First-principles data

crystal; symmetry; functional; result; lab value
Ag2ZnI4; I-4; r²SCAN+rVV10; volume 34 Å3/atom; -
LaMg3P3; P63/mmc; r2SCAN; "calculated density 3.07 g cm⁻³; ΔE vs. competing phases 19 meV/atom; cohesive energy per atom 3.84 eV/atom"; -
NaLi2NbO4; Pmn21; HSE06; volume 13 Å3/atom; -
Li6Si2O7; P-421m; r²SCAN+rVV10; volume 9 Å3/atom; volume 9.68 Å³/atom (diffraction)
NaZn4Sb3; P63/mmc; r2SCAN; total magnetic moment per atom 0.0 Bohr magnetons per atom; -
CoIn2; Fddd; PBE; "G 28.9 GPa; Young's modulus 78 GPa"; -
Y3Sc2Al5B20; Cmmm; r2SCAN; bulk modulus K 186 GPa; -
Sr8Mn2As2O7; R-3m; r2SCAN; total magnetic moment per atom 0.0 Bohr magnetons per atom; -
NiAuO2; P63/mmc; r²SCAN+rVV10; volume 11 Å3/atom; -
Zn2V3F13; R-3m; r²SCAN+U; "calculated density 2.02 g cm⁻³; ΔE vs. competing phases 83 meV/atom"; -
RbCrF5; P4/m; r²SCAN+U; volume 16 Å3/atom; -
Cu2MoSe4; I-42m; DD-r²SCANH with spin-orbit coupling; computed E_gap 1.6 eV; -
SrHfP2; R-3m; r2SCAN; total magnetic moment per atom 0.0 Bohr magnetons per atom; -
MnBr2·2H2O; C2/m; r²SCAN+U+rVV10; computed E_gap 4.0 eV; -
MgS2O6; R-3; r2SCAN; formation enthalpy -1.8 eV/atom; -
BeO; P63mc; r2SCAN; volume 7 Å3/atom; BeO (P42/mnm): volume 6.97 Å³/atom (diffraction)